First-principles data

Compound	Symmetry	System	Functional	Remark	Result	experimental value
RhV2Si2	P4/mbm, no. 127	-	PBEsol+DMFT	-	largest paramagnetic-state d-shell local moment at long times 0.395 Bohr magnetons; largest unscreened (instantaneous) d-shell local moment 1.939 Bohr magnetons; quasiparticle mass renormalization 1.418	-
GaInTe5	I-4, no. 82	-	r²SCAN	-	V/N 34.4 Å³/atom	-
TiSiC2	P63mc	-	PBEsol	doubtful	static dielectric constant 24.4	-
Ir2PdIn2Ga	I4mm	-	AM05	-	average DOS within approximately ±0.4 eV of the Fermi level 0.284 states/eV per atom	-
chalcopyrite silver aluminum ditelluride	-	-	r²SCAN	-	computed band gap 1.68 eV	band gap 2.35 eV
K2Rb2SeS	Pmn21, no. 31	-	PBEsol	-	ΔE_f -1.07 eV/atom	-
Al4Te3SeAt4	P1, no. 1	-	r2SCAN+D3(BJ)	-	V/N 37.0 Å³/atom	-
ScBaSiF	P4/nmm, no. 129	-0.75% (100) biaxial strain	GW (G0W0@r2SCAN)	-	computed smallest valence-to-conduction band gap at the same k-point 1.737 eV	-
V2Hf2CN2	Imm2, no. 44	in the Hf2Nb2CN2 lattice	HSE06	-	computed band gap 0.00 eV	-
FePtNi2	P4/mmm	-	PBEsol	-	polycrystalline longitudinal elastic wave velocity v_l 5.460 km/s; polycrystalline transverse sound velocity 2.932 km/s; Debye temperature derived from elastic moduli 426.2 K	-
trirubidium phosphide	P6/mmm, no. 191	-	LDA	-	computed band gap 0.00 eV	-
rhombohedral lanthanum iron oxide	-	-	r2SCAN+SOC	-	average DOS within approximately ±0.2 eV of the Fermi level 0.197 states/eV per atom; largest single-site spin moment (m_max) 4.111 Bohr magnetons; maximum absolute m_orb over all atomic sites 0.017 Bohr magnetons	LaFeO3 (orthorhombic perovskite, Pnma): ordered moment 4.6 μB (for Fe)
c-Zr3N4	I-43d	-0.5% biaxial strain in the (110) plane	DD-RSH-CAM	-	computed band gap 1.51 eV	unstrained Zr3N4 (cubic Th3P4 type, I-43d): band gap 1.6 eV (direct; spectroscopy combined with theory, soft X-ray spectroscopy)
MoTi2C2Si	P63mc, no. 186	-	WC	-	average DOS within approximately ±0.4 eV of the Fermi level 0.381 states/eV per atom	-
GaYAs2	P-4m2, no. 115	-	PET-MAD-S 1.6 (machine-learned potential)	without LO-TO splitting	top zone-centre optical mode 227 cm^-1	-
molybdenum diphosphide	C2/m, no. 12	pressurized to 12 GPa	PBEsol	-	softest optical mode frequency at q = 0 (negative if unstable) 192.2 cm^-1	-
RbCO3	R-3c, no. 167	-3.6% (11-20) biaxial strain	r²SCAN	-	strain energy per atom 3.447 meV atom⁻¹; half-trace of the in-plane stress tensor (compression negative) -0.781 GPa	-
diantimony trisulfide	P-3m1, no. 164	-	HSE06+D3	-	computed band gap 0.97 eV	Sb2S3 (Pnma): band gap 1.7 eV (0 K)
Co4AlNb	F-43m, no. 216	-	LDA	-	magnetization M 0.00 μB per atom	-
AgCaAs	I4/mmm, no. 139	in the CaLiAs lattice	HSE06	without LO-TO splitting	top zone-centre optical mode 202 cm^-1	-
FrCoF6	R-3	-	r2SCAN+rVV10	-	largest single-site spin moment (m_max) 1.454 Bohr magnetons	-
TaGeSb	P4/nmm, no. 129	-	r2SCAN+rVV10	-	average DOS within approximately ±0.2 eV of the Fermi level 0.270 states/eV per atom	-
Ga3As2Sb	P3m1, no. 156	-	LDA	doubtful: it includes the strain energy of another functional's geometry	ΔE_f -0.23 eV/atom	-
AuFe4Hf	F-43m, no. 216	-	LDA	-	ΔE_f -0.26 eV/atom	-
HgPb3Se2Te2	R-3m, no. 166	-	HSE03	-	computed band gap 0.55 eV	-
argon	P63/mmc, no. 194	pressurized to 3 GPa	SCAN+rVV10	-	V/N 26.1 Å³/atom	-
Al3InCd2O8	R-3m, no. 166	-	PBEsol	-	computed band gap 1.89 eV	-
GaAlBAs3	P3m1	-	TM	-	V/N 19.5 Å³/atom	-
AlGa5As6	P3m1, no. 156	-	PBEsol	-	computed smallest valence-to-conduction band gap at the same k-point 0.544 eV	-
Sn2Ge3S2Te3	Cm	-	PBEsol	-	ΔE_f -0.22 eV/atom	-
AgNi5	Cmmm, no. 65	-	r2SCAN+rVV10	-	average DOS within approximately ±0.2 eV of the Fermi level 1.257 states/eV per atom; spin polarization around the Fermi energy -76.97 %; largest single-site spin moment (m_max) 0.773 Bohr magnetons	-
Mo2WNbSi8	Pmmm, no. 47	-	PBEsol	-	average DOS within approximately ±0.4 eV of the Fermi level 0.227 states/eV per atom; modulus of rigidity (Hill average) 169.5 GPa; VRH Young's modulus 401.7 GPa; Voigt-Reuss-Hill Poisson ratio ν_VRH 0.185; polycrystalline longitudinal elastic wave velocity v_l 7.876 km/s; polycrystalline transverse sound velocity 4.898 km/s	-